Computed values

L10 FeNi (P4/mmm), uniaxially strained by -2.4% along [001] / PBEsol / mean transverse strain: 0.939 %
InGaCl6 (indium gallium chloride) (C2) / r2SCAN+D3(BJ) / onset of strong absorption (10 per μm): 4.766 eV / reflectance at 589 nm: 10.15 % / refractive index at 589 nm: 1.935 / extinction coefficient at 589 nm: 0.000 / refractive index at 193 nm: 2.234 / extinction coefficient at 193 nm: 0.563
ZrNb2VN4 (P2/m), spins ferromagnetic / TM / magnetic moment: 0.18 μB per atom
Ta2Pt (I4/mmm) / HSE06 / density of states within about 0.2 eV of the Fermi level: 0.745 states/eV per atom / mean Fermi velocity: 5.223 10⁵ m/s
CdSc4Sb4Se (R3m), at the lattice parameters of CdAl4Sb4Se / r²SCAN / hole mass (harmonic mean over directions): 1.544 m_e
HgZn4Te5 (mercury zinc telluride) (R3m) / PBE0 / calculated smallest direct gap: 1.917 eV
TiTeSe2 (Pm), +2.4% uniaxial strain along [100] / r2SCAN+D3(BJ) / longest distance from Ti to its first shell of neighbours: 3.160 Å / mean transverse strain: -0.330 %
C7H7ClO4 (P-1), at 2 GPa / PET-MAD-S 1.6+D3(BJ) (machine-learned potential) / volume: 8.9 Å³ per atom; vs experimental value: C7H7ClO4 (P-1) at ambient pressure: volume 10.36 Å³/atom (120 K, diffraction)